DFT results

With LAK, we obtain for trigonal Ba7Ca16ZnP16 in No. 156 a magnetization M of 0.00 Bohr magnetons per atom.

With r²SCAN+rVV10, we obtain for NbOBr3 in P-421m a ΔHf of -1.57 eV/atom. When NbOBr3 (phase not stated) is measured, the formation enthalpy is -179.3 kcal/mol (298 K).

Calculations on triclinic Cu16Al16SiTe16S15 in No. 1 (non-spin-polarized) with B3LYP yield a calculated electronic band gap of 1.56 eV.

Calculations on monoclinic Cu2Mg13O16 in No. 12 with r²SCAN+U+rVV10 yield a ΔHf of -2.60 eV/atom.

With HSE06 hybrid DFT, we obtain for Sr6Bi2Te3 in C2/m a calculated minimum direct band gap of 1.11 eV and a calculated band gap in the presence of spin-orbit coupling of 0.51 eV.

Calculations on Sc2HfPt3SnSb2 in P-4m2 with r²SCAN+rVV10 yield an elastic shear modulus of 65 GPa and an E-modulus of 169 GPa.

With r²SCAN+rVV10, we obtain for the (0001) surface plane of hexagonal CsMgBi in No. 194 (a different cut) (remark: may be polar) a surface energy per unit area of 0.56 J/m^2.

Calculations on hexagonal Tl2CdO2 in No. 186 with r2SCAN meta-GGA yield an ε_elec from r2SCAN of 7.75.

Calculations on Zr11SnN16 in Pm with r2SCAN meta-GGA yield a theoretical density of 6.41 g/cm³, an energy relative to competing phases of 33 meV/atom and an atomisation energy per atom of 6.71 eV/atom.

With r²SCAN+U, we obtain for BaLa2Fe2O7 in I4/mmm a cell volume per atom of 13.4 Å³ per atom.

With r2SCAN meta-GGA, we obtain for ScGa3O6 in Cm an elastic shear modulus of 72 GPa and an E-modulus of 189 GPa.

Calculations on ZnHfN2 in P3m1 with HSE06 hybrid DFT yield a cell volume per atom of 12.1 Å³ per atom.

With r2SCAN meta-GGA, we obtain for the (112) surface plane of CaBe2Ge2-type TbIr2Si2 an electron work function of 4.32 eV.

Calculations on the (101) surface plane of tetragonal LuBi3O6 in No. 121 with r2SCAN meta-GGA yield a surface energy per unit area of 0.56 J/m^2.

With vdW-DF3-opt2, we obtain for Nb3Si2S6F6 in Cm a magnetization M of 0.00 Bohr magnetons per atom.

Calculations on CuScS2 in P3m1 with r2SCAN meta-GGA yield a cell volume per atom of 18.1 Å³ per atom. Experimentally, it has a volume of 18.40 Å³/atom (diffraction).